Comparing methods with experiment: lattice constant a

### CaPdBN (P4/nmm)
| source | value | notes |
|---|---|---|
| DFT (r2SCAN) | 3.766 Å | calculated |
| experiment | 3.774 Å | tetragonal |

### Dy3Ni6Al2 (Im-3m)
| source | value | notes |
|---|---|---|
| DFT-PBE | 8.894 Å | calculated |
| experiment | 8.918 Å | diffraction |

### NdFe4As12 skutterudite
| source | value | notes |
|---|---|---|
| DFT-PBE | 8.353 Å | calculated |
| experiment | 8.309 Å | filled skutterudite |

### CeCoIn5 (P4/mmm)
| source | value | notes |
|---|---|---|
| LAK | 4.804 Å | calculated |
| PBE0 | 4.698 Å | calculated |
| DFT-PBE | 4.643 Å | calculated |
| r2SCAN0 | 4.726 Å | calculated |
| DFT-PBEsol | 4.557 Å | calculated |
| r2SCAN+D3 | 4.601 Å | calculated |
| rev-vdW-DF2 | 4.612 Å | calculated |
| DFT (LDA) | 4.506 Å | calculated |
| experiment | 4.601 Å | diffraction |

### Ba2LaCu2TaO8 (P4/mmm)
| source | value | notes |
|---|---|---|
| DFT-PBE | 4.004 Å | calculated |
| DFT-PBEsol | 3.954 Å | calculated |
| DFT (r2SCAN) | 3.973 Å | calculated |
| experiment | 3.967 Å | diffraction |

### FeMoO4Cl (P4/nmm)
| source | value | notes |
|---|---|---|
| rVV10 | 6.723 Å | calculated |
| experiment | 6.685 Å | diffraction |

### PrVGe3 (P63/mmc)
| source | value | notes |
|---|---|---|
| DFT-PBE | 6.287 Å | calculated |
| experiment | 6.229 Å | polycrystal, powder X-ray diffraction |

### cubic CoZrF6 (Fm-3m)
| source | value | notes |
|---|---|---|
| DFT (r2SCAN) | 8.05 Å | calculated |
| DFT-PBE | 8.131 Å | calculated |
| experiment | 8.021 Å | ordered ReO3 type, cubic, 298 K |
| experiment | 7.989 Å | diffraction |